First-principles data

| Formula | Space group | Case | Theory | Remark | Result | measured |
|---|---|---|---|---|---|---|
| Co₃C₂Se₂O₁₀ | C2/m | - | AM05 | doubtful | calculated widest gap near the Fermi level 0.341 eV | - |
| Ba2ZnSi2SO6 | P1 | middle pair | hybrid DFT (HSE06) | - | calculated widest gap near the Fermi level 4.777 eV; calculated gap between filled and empty levels 4.777 eV; interaction energy of the pair (negative for attraction) -0.036 eV | - |
| TiS3 | P21/m | Cr substituting for Ti, 1 in 8 | rVV10 | - | calculated widest gap near the Fermi level 0.369 eV; calculated gap between filled and empty levels 0.369 eV | undoped TiS3 (P21/m): band gap = 0.9 eV (77 K, photocurrent spectroscopy) |
| B₂PSb | R3m | Ge_{Sb} defect, 1 in 7 | hybrid DFT (HSE06) | - | calculated widest gap near the Fermi level 0.674 eV; calculated gap between filled and empty levels 0.000 eV | - |
| HgCdBe₂Te₄ | I-4 | - | hybrid DFT (HSE06) | - | calculated widest gap near the Fermi level 2.029 eV; calculated gap between filled and empty levels 2.029 eV | - |
| In3AlP3As | R3m | - | DFT (LDA) | - | calculated widest gap near the Fermi level 0.384 eV; calculated gap between filled and empty levels 0.384 eV | - |
| vacancy-ordered double perovskite ZrRb₂Cl₆ | Fm-3m | neutral V_{Zr} defect, 36-atom cell | DD-r²SCANH | - | calculated widest gap near the Fermi level 2.759 eV; net spin moment of the cell 4 μB; largest spin moment on one atom 0.518 μB | - |
| Al₂Cu₂SSe₃ | C2 | - | MS-PBEl | - | calculated widest gap near the Fermi level 1.548 eV; calculated gap between filled and empty levels 1.548 eV | - |
| ZnCdMg₆S₈ | P4/mmm | - | RS-DDH | - | calculated widest gap near the Fermi level 1.499 eV; calculated gap between filled and empty levels 1.499 eV | - |
| ZnHg₂CdS₄ | I-42m | Cu_{Zn} defect, 1 in 4 | r²SCAN+SOC | - | calculated widest gap near the Fermi level 0.531 eV; calculated gap between filled and empty levels 0.000 eV | - |
| chalcopyrite AgAlSe2 | I-42d | - | r²SCAN-L | - | calculated widest gap near the Fermi level 1.567 eV; calculated gap between filled and empty levels 1.567 eV | band gap = 2.55 eV |
| WLa₂O₆ | P2₁/c | N_{O} defect (site 2 of 3), 1 in 24 | hybrid DFT (HSE06) | - | calculated widest gap near the Fermi level 2.843 eV; calculated gap between filled and empty levels 2.843 eV; net spin moment of the cell 1 μB; largest spin moment on one atom 0.706 μB | - |